Computed values

1. β-magnesium hydride [Pa-3], carriers: holes: PBEsol, with the gap widened to HSE06's electronic permittivity with the gap widened to HSE06's 4.2, static permittivity with the gap widened to HSE06's 38.1
2. FeO4RuSr2 [I4/mmm]: HSE06 computed band gap 1.3 eV
3. AlIrTh [P-62m]: anisotropic Eliashberg theory in r²SCAN superconducting temperature by anisotropic Eliashberg theory in r2SCAN 0.3 K
4. Cd2O6TeZn [P21/c]: r²SCAN+rVV10 lowest optical vibration at Γ 76 cm⁻¹, highest vibration at Γ, with the longitudinal shift 716 cm⁻¹
5. Cl3HRb6 [P3m1]: r²SCAN+rVV10 magnetic moment 0.0 μB/atom
6. γ-tellurium dioxide: HSE06 (remark: without LO-TO splitting) highest zone-center phonon 843 cm-1 [observed: TeO2 (P41212): highest zone-centre phonon = 786 cm⁻¹ (at 85 K, by Raman scattering, on a single crystal)]
7. ZnZr7 [Fmm2]: PBEsol resistivity at 300 K of a square wire 8 nm wide 148.2 μΩ cm
8. BH3Li [C2/m]: PBEsol magnetic moment 0.0 μB/atom